DFT results

trigonal tantalum tungsten carbide Ta3WC2 in P-3m1, #164 (P-3m1 ordered phase, 25% dissimilar pairs) was studied in PET-MAD-S 1.6 (machine-learned potential), where its modulus of rigidity (Hill average) equals 128.0 GPa, its polycrystalline Young's modulus (Hill) equals 330.9 GPa, its highest Γ-point phonon frequency of the simulation cell equals 649.3 cm⁻¹, its energy relative to the P3m1 ordering equals -0.107 meV atom⁻¹, its polycrystalline Poisson's ratio ν (Hill average) equals 0.292 and its v_L (polycrystal) equals 5.311 km/s.

rhombohedral graphite (C) in R-3m (started as C2/m) was studied in GFN1-xTB (tight binding), where its modulus of rigidity (Hill average) equals 110.5 GPa, its polycrystalline Young's modulus (Hill) equals 275.4 GPa, its C11 equals 1169 GPa, its C12 equals 336.6 GPa, its C13 equals 2.08 GPa and its C33 equals 23.92 GPa. Experiment gives C (diamond, Fd-3m) a shear modulus of 530.6 GPa (300 K) and a Young's modulus of 1141 GPa.

Within PBE, trigonal CsYMoWO8 in P3m1, #156 is found to have a modulus of rigidity (Hill average) of 12.03 GPa, a polycrystalline Young's modulus (Hill) of 29.83 GPa, a C11 of 58.04 GPa, a C12 of 25.53 GPa and a C13 of 7.65 GPa.

cubic perovskite BaMoO3 in Pm-3m, #221 was studied in CHGNet 0.3.0 (machine-learned potential), where its modulus of rigidity (Hill average) equals 21.38 GPa, its polycrystalline Young's modulus (Hill) equals 60.44 GPa, its C11 equals 132.2 GPa, its C12 equals 108.5 GPa, its C44 equals 31.73 GPa and its polycrystalline Poisson's ratio ν (Hill average) equals 0.413. In the lab, BaMoO3 (Pm-3m) shows a shear modulus of 94 GPa (cubic perovskite).

rhombohedral magnesium hafnium oxide MgHfO3 in R3m, #160 was studied in r2SCAN, where its modulus of rigidity (Hill average) equals 24.11 GPa, its polycrystalline Young's modulus (Hill) equals 68.22 GPa, its C11 equals 237.0 GPa, its C12 equals 119.7 GPa and its C13 equals 75.14 GPa.

orthorhombic zirconium vanadium silicide ZrV3Si8 in C222, #21 was studied in SevenNet-l3i5 (machine-learned potential), where its modulus of rigidity (Hill average) equals 68.26 GPa and its polycrystalline Young's modulus (Hill) equals 179.4 GPa.

hexagonal ordered Si0.5Sn0.5 in P-6m2, #187 was studied in GFN1-xTB (tight binding), where its modulus of rigidity (Hill average) equals 22.88 GPa, its polycrystalline Young's modulus (Hill) equals 61.82 GPa, its C11 equals 103.1 GPa, its C12 equals 54.44 GPa, its C13 equals 51.04 GPa and its C33 equals 103.2 GPa.

B2 RuTa was studied in PET-OMAD-S (machine-learned potential) (remark: doubtful: the cell is unstable against strain in DFT), where its modulus of rigidity (Hill average) equals 31.58 GPa, its polycrystalline Young's modulus (Hill) equals 91.05 GPa, its C11 equals 265.3 GPa, its C12 equals 257.4 GPa, its C44 equals 87.31 GPa and its polycrystalline Poisson's ratio ν (Hill average) equals 0.442. When RuTa (L1_0, P4/mmm) is measured, the Young's modulus is 250 GPa.

Within PET-OMat-S (machine-learned potential), rhombohedral nickel platinum fluoride NiPtF6 in R-3, #148 is found to have a modulus of rigidity (Hill average) of 27.23 GPa, a polycrystalline Young's modulus (Hill) of 65.82 GPa, a C11 of 63.49 GPa, a C12 of 6.16 GPa, a C13 of 34.22 GPa and a C33 of 88.33 GPa.

monoclinic ordered Hf0.5Zr0.5I4 in P2, #3 was studied in PET-MAD-S 1.6+D3(BJ) (machine-learned potential), where its modulus of rigidity (Hill average) equals 8.07 GPa, its polycrystalline Young's modulus (Hill) equals 19.74 GPa and its polycrystalline Poisson's ratio ν (Hill average) equals 0.224.

fcc Cu was studied in SevenNet-0 (machine-learned potential), where its modulus of rigidity (Hill average) equals 37.86 GPa, its polycrystalline Young's modulus (Hill) equals 104.4 GPa, its C11 equals 175.9 GPa, its C12 equals 126.7 GPa, its C44 equals 50.52 GPa and its polycrystalline Poisson's ratio ν (Hill average) equals 0.378. In experiments on it, the shear modulus is 46 GPa (298 K, annealed), the Young's modulus is 124 GPa (fcc), the C11 is 171 GPa (single crystal, 298 K), the C12 is 121 GPa (fcc, single crystal, 298 K), the C44 is 75.7 GPa (single crystal, 298 K) and the Poisson's ratio is 0.34 (fcc, 293 K).

trigonal Mn-Pt-Cu compound MnPtCu in P3m1, #156 was studied in PET-OMat-S (machine-learned potential) (remark: not the ground state), where its modulus of rigidity (Hill average) equals 51.23 GPa, its polycrystalline Young's modulus (Hill) equals 136.1 GPa, its C11 equals 205.9 GPa, its C12 equals 71.27 GPa, its C13 equals 101.7 GPa and its C33 equals 235.9 GPa.

Within PET-MAD-S 1.6 (machine-learned potential), Au4Cd in R-3m is found to have a modulus of rigidity (Hill average) of 14.29 GPa, a polycrystalline Young's modulus (Hill) of 41.08 GPa, a C11 of 121.5 GPa, a C12 of 97.20 GPa, a C13 of 100.6 GPa and a C33 of 148.8 GPa.

tetragonal Ti-Ta-Nb-Ru compound Ti2Ta2NbRu5 in P4/mmm, #123 was studied in SevenNet-0 (machine-learned potential), where its modulus of rigidity (Hill average) equals 32.65 GPa, its polycrystalline Young's modulus (Hill) equals 93.52 GPa, its C11 equals 262.0 GPa, its C12 equals 207.0 GPa, its C13 equals 214.5 GPa and its C33 equals 266.2 GPa.

Within SevenNet-0 (machine-learned potential), Co2Pd3Ni3Ge8 in Pm is found to have a modulus of rigidity (Hill average) of 26.43 GPa, a polycrystalline Young's modulus (Hill) of 74.28 GPa, a polycrystalline Poisson's ratio ν (Hill average) of 0.405, a v_L (polycrystal) of 4.413 km/s, an aggregate shear-wave velocity V_S of 1.762 km/s and a Θ_D (elastic) of 243.4 K.

rhombohedral indium gallium sulfide InGaS3 in R-3, #148 was studied in MACE-MPA-0 (machine-learned potential), where its modulus of rigidity (Hill average) equals 21.44 GPa, its polycrystalline Young's modulus (Hill) equals 59.00 GPa, its C11 equals 120.6 GPa, its C12 equals 76.29 GPa, its C13 equals 48.84 GPa and its C33 equals 124.8 GPa.

tetragonal indium gallium scandium nitride InGa2ScN4 in P-42m, #111 was studied in PBEsol, where its modulus of rigidity (Hill average) equals 63.10 GPa, its polycrystalline Young's modulus (Hill) equals 167.3 GPa, its C11 equals 201.5 GPa, its C12 equals 135.7 GPa and its C13 equals 134.6 GPa.

orthorhombic Ru-Pt-Pd-Ni compound RuPtPdNi in Pmmm, #47 was studied in PET-OMat-S (machine-learned potential), where its modulus of rigidity (Hill average) equals 88.64 GPa, its polycrystalline Young's modulus (Hill) equals 234.3 GPa, its polycrystalline Poisson's ratio ν (Hill average) equals 0.322, its v_L (polycrystal) equals 4.951 km/s, its aggregate shear-wave velocity V_S equals 2.539 km/s and its Θ_D (elastic) equals 351.9 K.

Within MEAM (force field), orthorhombic Co-Pd compound Co4Pd in Cmcm, #63 is found to have a modulus of rigidity (Hill average) of 100.7 GPa and a polycrystalline Young's modulus (Hill) of 264.0 GPa.

cubic GeC7 in P-43m, #215 was studied in PET-OMat-S (machine-learned potential), where its modulus of rigidity (Hill average) equals 287.0 GPa, its polycrystalline Young's modulus (Hill) equals 657.7 GPa, its C11 equals 640.3 GPa, its C12 equals 144.1 GPa, its C44 equals 316.4 GPa and its polycrystalline Poisson's ratio ν (Hill average) equals 0.146.

Ba3SnTi2O9 in Cmm2 was studied in SevenNet-0+D3(BJ) (machine-learned potential), where its modulus of rigidity (Hill average) equals 83.92 GPa and its polycrystalline Young's modulus (Hill) equals 207.1 GPa.

hexagonal tantalum silicide TaSi2 in P6/mmm, #191 was studied in r2SCAN, where its modulus of rigidity (Hill average) equals 53.12 GPa, its polycrystalline Young's modulus (Hill) equals 144.7 GPa, its energy relative to the P6422 phase equals 533.7 meV atom⁻¹ and its polycrystalline Poisson's ratio ν (Hill average) equals 0.362. Experimentally, TaSi2 (P6222) has a Young's modulus of 337 GPa (293 K) and a Poisson's ratio of 0.19 (295 K, resonant ultrasound). Experimentally, TaSi2 (P6422) has a shear modulus of 151 GPa (295 K, resonant ultrasound spectroscopy).

monoclinic zirconium titanium tantalum silicide Zr2TiTaSi8 in P2, #3 was studied in MACE-MPA-0 (machine-learned potential), where its modulus of rigidity (Hill average) equals 99.30 GPa and its polycrystalline Young's modulus (Hill) equals 247.7 GPa.

Sr2AgO6I in Fm-3m was studied in PBE (remark: doubtful), where its modulus of rigidity (Hill average) equals 12.63 GPa, its polycrystalline Young's modulus (Hill) equals 36.23 GPa, its C11 equals 130.8 GPa, its C12 equals 73.31 GPa, its C44 equals 6.74 GPa and its polycrystalline Poisson's ratio ν (Hill average) equals 0.435.